We ran rev-vdW-DF2 on K3Ag2AuCl6 in C2/m and found that its volume is 36.9 Å³/atom.
When NaCl in P4_2/mnm is calculated with r2SCAN meta-GGA, the volume is 30.5 Å³/atom. As measured, NaCl (Fm-3m) has a volume of 22.42 Å³/atom (295 K, diffraction).
When PtAuNi2Si2 in P3m1 is calculated with r2SCAN meta-GGA, the volume is 14.0 Å³/atom.
We ran TM on Bi2O2Te in I4/mmm (+1% uniaxial strain parallel to [001]) and found that its volume is 20.1 Å³/atom.
We ran DFT (PBEsol) on Ta2NbMo2Rh in I4/mmm and found that its volume is 16.1 Å³/atom.
We ran HSE06 hybrid DFT on CuAu-type In0.5Ga0.5As and found that its volume is 25.6 Å³/atom.
When CuF3 in P6_322 is calculated with r2SCAN meta-GGA, the volume is 10.6 Å³/atom.
We ran r2SCAN meta-GGA on YScIn2N4 in R-3m (+0.8% uniaxial strain parallel to [0001]) and found that its volume is 12.9 Å³/atom.
When Cu2GeS2Se in Imm2 ((001) biaxial strain, ε = -0.5%) is calculated with HSE06 hybrid DFT, the volume is 19.6 Å³/atom.
When Sn2C9Si in P3m1 is calculated with PET-MAD-S 1.6 (machine-learned potential), the volume is 9.6 Å³/atom.
When Rb2CuAgZn2Se4 in C2/m is calculated with DFT (PBEsol), the volume is 25.9 Å³/atom.
When Mn2FeSn in F-43m is calculated with HSE06 hybrid DFT, the volume is 17.1 Å³/atom.
We ran BEEF-vdW on W8Al3C in P422 and found that its volume is 14.6 Å³/atom.
We ran PET-OMat-S (machine-learned potential) on MgCu2SiS4 in I-42m and found that its volume is 18.9 Å³/atom. When MgCu2SiS4 (Pmn21) is measured, the volume is 18.83 Å³/atom (293 K, diffraction).
When TaPSe in Immm is calculated with DFT (PBEsol) (remark: doubtful: it relaxed to a cell whose proportions differ from the given one's by over 8%), the volume is 17.0 Å³/atom.
We ran r2SCAN meta-GGA on In4HgSeTe2 in P2/m and found that its volume is 28.4 Å³/atom.
We ran DFT (PBEsol) on Cu2Zn3 in R-3m and found that its volume is 12.6 Å³/atom.
We ran r2SCAN meta-GGA on HfW5Ga2 in P-4m2 and found that its volume is 15.9 Å³/atom.
We ran r2SCAN+D3(BJ) on Mg2ZnS3 in Cc and found that its volume is 21.3 Å³/atom.
We ran r2SCAN+rVV10 on Cr2MoVN4 in P3m1 and found that its volume is 8.6 Å³/atom.
We ran HSE06 hybrid DFT on Cu2Se in P43212 (remark: doubtful: it relaxed to a cell whose proportions differ from the given one's by over 8%) and found that its volume is 17.1 Å³/atom. Experimentally, Cu2Se (F-43m) has a volume of 16.60 Å³/atom (diffraction).
When BaSrBiTaO6 in R3 is calculated with optB88-vdW, the volume is 15.7 Å³/atom.
When LuGa2Ge2 in I4/mmm is calculated with HSE06 hybrid DFT, the volume is 20.3 Å³/atom.
We ran PET-MAD-S 1.6 (machine-learned potential) on BaPdZnIn in R3m and found that its volume is 26.8 Å³/atom.
When Pt3Al in R-3m is calculated with AM05, the volume is 14.4 Å³/atom.
When Ti2TaGeSi5 in C2 is calculated with PET-MAD-S 1.6 (machine-learned potential), the volume is 14.3 Å³/atom.
We ran DFT (PBEsol) on α-NaCoO2 ((0001) biaxial strain, ε = -2%) and found that its volume is 9.1 Å³/atom.
We ran HSE06 hybrid DFT on CdMgSSe in P3m1 and found that its volume is 25.9 Å³/atom.
We ran optPBE-vdW on La2STeH2 in P-3m1 and found that its volume is 20.7 Å³/atom.
We ran DFT (PBEsol) on MgBe2Sb2 in P-3m1 and found that its volume is 19.9 Å³/atom.
When Li2MgZnAs2 in P-4m2 (2/2 SL) is calculated with r2SCAN meta-GGA, the volume is 18.3 Å³/atom.
When Zn5Se3STe in Cm is calculated with Stillinger-Weber (force field), the volume is 23.4 Å³/atom.